| Compound | Space group | Case | Method | Remark | Result | expt. |
|---|---|---|---|---|---|---|
| NiAs-type molybdenum mononitride | - | +2% uniaxial deformation along [1-100], cell otherwise fixed | DFT (PBE) | doubtful: the k-mesh, or the interpolation on it, may be too coarse | D(E) averaged from about 0.2 eV below to about 0.2 eV above E_F 0.489 states/eV per atom; Fermi-surface average of v_F 6.646 10⁵ m/s | - |
| TaNb3Co12 | Pmm2 | -2.4% uniaxial strain along [010] | DFT (PBEsol) | - | unit cell dimension a 4.122 Å; unit-cell parameter b 4.985 Å; c 8.921 Å; density 10.57 g/cm³; mean nearest-neighbour (NN) spacing 2.423 Å; shortest bond length from Ta to its first coordination sphere 2.494 Å | - |
| ZrSi2N4 | Pm, No. 6 | uniaxially strained by -3.6% along [010] | DFT (PBE) | doubtful | orientationally averaged effective hole mass (harmonic average) 1.315 m_e | - |
| ordered In0.5Ga0.5Te | I222, No. 23 | - | DFT (PBE) | - | V/N 31 Å³ per atom | - |
| BaMnSTe | Pmm2 | - | PET-OMat-S (machine-learned potential) | - | formation energy per atom -1.1 eV per atom | - |
| InAlO3 | P63/mmc | -0.5% uniaxial strain along [0001] | DFT (PBEsol) | - | calculated smallest valence-to-conduction band gap at the same k-point 2.611 eV | - |
| ordered Si0.5Ge0.5 | Ama2, No. 40 | uniaxially strained by +1% along [010] | Tersoff (force field) | - | lowest Γ-point phonon frequency excluding acoustic modes (imaginary reported as negative) 125.5 cm^-1 | - |
| Sr2HgCrS4 | P4/mmm | +4.5% shear strain between [001] and [100] | DFT (PBEsol) | - | mean nearest-neighbour (NN) spacing 2.479 Å; shortest bond length from Cr to its first coordination sphere 2.265 Å; longest Cr–neighbour distance in the first coordination sphere 2.266 Å | - |
| silver titanium fluoride Ag5Ti2F13 | C2/m, No. 12 | under biaxial strain of +1.5% in the (001) plane, other dimensions fixed | DFT (PBEsol) | doubtful | orientationally averaged effective hole mass (harmonic average) 4.046 m_e | - |
| ordered GaAs0.5P0.5 | Cm, No. 8 | uniaxially strained by +2% along [001] | DFT (PBEsol) | - | calculated bandgap energy 0.9 eV | unstrained GaAs0.5P0.5 (alloy, F-43m): band gap = 2.0 eV (300 K) |
| TiSe (titanium monoselenide) | P63/mmc, No. 194 | - | DFT (PBEsol) | - | V/N 17 Å³ per atom | volume = 17.06 Å³/atom (diffraction) |
| Ru3Pt intermetallic | Pmm2, No. 25 | - | DFT (r2SCAN) | - | V/N 14 Å³ per atom | - |
| ordered TiS1.5Se0.5 | - | isolated sheet, uniaxially strained by -2% along a shortest lattice vector | DFT-LDA | - | elastic strain energy 3.471 meV atom⁻¹; σ_2D (uniaxial, tensile positive) -1.336 N/m | - |
| barium zinc antimonide Ba2ZnSb2 | Ibam, No. 72 | -0.5% isotropic strain within the (001) plane | DFT (PBEsol) | - | longest Zn–neighbour distance in the first coordination sphere 2.752 Å; ε_⊥ (normal to the (001) plane) 0.213 % | - |
| ordered SnS0.125Se0.875 | Cm, No. 8 | - | rev-vdW-DF2 | doubtful | orientationally averaged effective hole mass (harmonic average) 0.378 m_e | - |
| tantalum molybdenum sulfide TaMoS4 | P-6m2, No. 187 | - | PBE+D3(BJ) | - | elastic constant C33 66.51 GPa; elastic constant C44 13.40 GPa | - |
| V5Ga3Al intermetallic | P63/mcm, No. 193 | - | DFT (PBE) | - | maximum local spin moment 0.000 μ_B | - |
| MgCdZn2S4 | Pm | - | PET-OMAD-S+D3(BJ) (machine-learned potential) | - | G_Hill 22.58 GPa; Hill-averaged Young's modulus 61.14 GPa; Poisson's ratio (Hill) 0.354; polycrystalline longitudinal sound velocity 5.023 km s⁻¹; shear sound speed (polycrystalline) 2.387 km s⁻¹; Debye characteristic temperature from elastic data 291.0 K | - |
| LiFeSbO4 | Imma | - | PBE+U | - | formation energy per atom -2.0 eV per atom | - |
| SnO2 | R32 | - | PET-OMat-S (machine-learned potential) | - | incompressibility 25 GPa | SnO2 (cassiterite, P42/mnm): bulk modulus = 218 GPa (isothermal) |
| β-mercury sulfide | F-43m, No. 216 | - | PET-OMat-S (machine-learned potential) | doubtful: it includes the strain energy of another functional's geometry | formation energy per atom -0.1 eV per atom | formation enthalpy = -53.6 kJ/mol (metacinnabar, 298 K) |
| FeCoPdAu | Pmmm | - | revTPSS | - | calculated bandgap energy 0.0 eV | - |
| SnSi3CGe3 | Pmm2, No. 25 | under biaxial strain of -3.6% in the (001) plane, other dimensions fixed | DFT (PBEsol) | - | D(E) averaged from about 0.2 eV below to about 0.2 eV above E_F 0.208 states/eV per atom; elastic strain energy 32.45 meV atom⁻¹; average in-plane normal stress (+ tensile, − compressive) -8.051 GPa | - |
| strontium hafnium manganese oxide Sr3HfMn2O9 | P4mm, No. 99 | -2.25% isotropic strain within the (001) plane | DFT (r2SCAN) | - | D(E) averaged from about 0.4 eV below to about 0.4 eV above E_F 0.197 states/eV per atom; maximum local spin moment 2.755 μ_B; elastic strain energy 11.46 meV atom⁻¹; average in-plane normal stress (+ tensile, − compressive) -5.619 GPa | - |